Calculated properties

Calculations on In4AuSb5 (space group I-4) with HSE06 hybrid DFT yield a theoretical electronic band gap of 0.00 eV.

With mBEEF, we obtain for Fe$_{3}$Ge (space group Pm-3m) (+0.8% isotropic strain within the (001) plane) a theoretical electronic band gap of 0.00 eV.

With DFT-LDA, we obtain for BaSiF6 (space group R-3m) (+3% uniaxial strain along [0001]) a theoretical electronic band gap of 7.58 eV.

Calculations on HfZr$_{2}$Pt$_{3}$Zn$_{3}$ (space group Amm2) with DFT-LDA yield a theoretical electronic band gap of 0.00 eV.

Calculations on SrCa5P3At3 (space group Cm) (at 4.5 GPa) with HSE06 hybrid DFT yield a theoretical electronic band gap of 2.21 eV.

Experimentally, Ba3SiO (orthorhombic inverse perovskite, Pnma) at ambient pressure has a band gap of 0.62 eV (ceramic, 300 K, diffuse reflectance). Calculations on Ba3SiO (space group Imma) (at 3 GPa) with r2SCANh yield a theoretical electronic band gap of 0.46 eV.

With r2SCAN meta-GGA, we obtain for ordered Ga$_{0.75}$Al$_{0.25}$As$_{0.5}$Sb$_{0.5}$ (space group Pmm2) a theoretical electronic band gap of 0.45 eV.

Calculations on TiCuZnAl (space group Pmmm) (fixed TiAuZnAl cell) with HSE06 hybrid DFT yield a theoretical electronic band gap of 0.00 eV.

Calculations on Rh$_{2}$ZnSi (space group P4/mmm) with HSE06 hybrid DFT yield a theoretical electronic band gap of 0.00 eV.

With HSE12s, we obtain for La$_{2}$MgScNi$_{4}$Ga$_{4}$ (space group C2/m) a theoretical electronic band gap of 0.00 eV.

With r2SCAN50, we obtain for Hg2Zn3S2Se3 (space group R3m) a theoretical electronic band gap of 3.32 eV.

Experimentally, In0.5Al0.5N (alloy, wurtzite, P63mc) has an optical gap of 2.56 eV (film, sputtered on sapphire, degenerate n-type 10^20-10^21 cm-3, Burstein-Moss shifted). Calculations on ordered In$_{0.5}$Al$_{0.5}$N (space group R3m) with evGW0@r2SCAN yield a theoretical electronic band gap of 2.05 eV.

Calculations on ZnRh2NiC (space group P4/mmm) with HSE06 hybrid DFT yield a theoretical electronic band gap of 0.00 eV.

Calculations on ordered Sn$_{0.5}$Si$_{0.5}$O$_{2}$ (space group I-4) (+4.5% biaxial strain parallel to (001), zero out-of-plane strain) with DD-r2SCANH yield a theoretical electronic band gap of 7.88 eV.

With HSEsol, we obtain for Nb5Ru3 (space group P4/mmm) a theoretical electronic band gap of 0.00 eV.

With HISS, we obtain for Pb$_{3}$MgS$_{3}$Se (space group R3m) a theoretical electronic band gap of 0.88 eV.

Calculations on ordered Cd$_{0.625}$Hg$_{0.375}$S (space group P3m1) (-3% isotropic strain within the (0001) plane) with vdW-DF3-opt2 (remark: doubtful: the gap is so narrow that the bands may be crossed or inverted) yield a theoretical electronic band gap of 0.11 eV.

With LMBJ, we obtain for LaPbSbO$_{6}$ (space group P312) (at p = 5 GPa) a theoretical electronic band gap of 3.92 eV.

With PBEsol+SOC, we obtain for YZrLi2 (space group Fm-3m) (on the lattice of YZrZn2) a theoretical electronic band gap of 0.00 eV.

Calculations on Au$_{4}$GeBi$_{2}$S (space group I4/mmm) with HSE06 hybrid DFT yield a theoretical electronic band gap of 0.00 eV.

With vdW-DF3-opt2, we obtain for ScZrRhCu (space group F-43m) a theoretical electronic band gap of 0.00 eV.

Calculations on NiCo$_{5}$ (space group P2/m) with HISS (remark: doubtful: the cell isn't fully relaxed) yield a theoretical electronic band gap of 0.00 eV.

In experiments on unstrained Sn (Fd-3m), the band gap is 0 eV (at an unstated temperature). Calculations on lonsdaleite-type Sn (-1.5% biaxial strain parallel to (0001), zero out-of-plane strain) with SCAN yield a theoretical electronic band gap of 0.00 eV.

Calculations on TaMo$_{8}$ (space group I4/mmm) (under +1.5% shear between [001] and [100]) with HSE06 hybrid DFT yield a theoretical electronic band gap of 0.00 eV.